DFT-PBE run on NaCu₇O₄ (C2/m) finished: theoretical band gap = 0.77 eV
PBE+D3 run on NaSb (P4/mmm) finished: volume = 25.1 Å³/atom; vs expt.: NaSb (P21/c): volume = 29.80 Å³/atom (diffraction)
MACE-MPA-0 (machine-learned potential) run on CoNiB₂ (P4/mmm) finished: lowest optical phonon at the zone centre (negative if imaginary) = 138.6 cm⁻¹
DFT-PBEsol run on Mg₃ZnO₄ (Pm3̄m) finished: energy relative to the R-3m structure = -6.56 meV/atom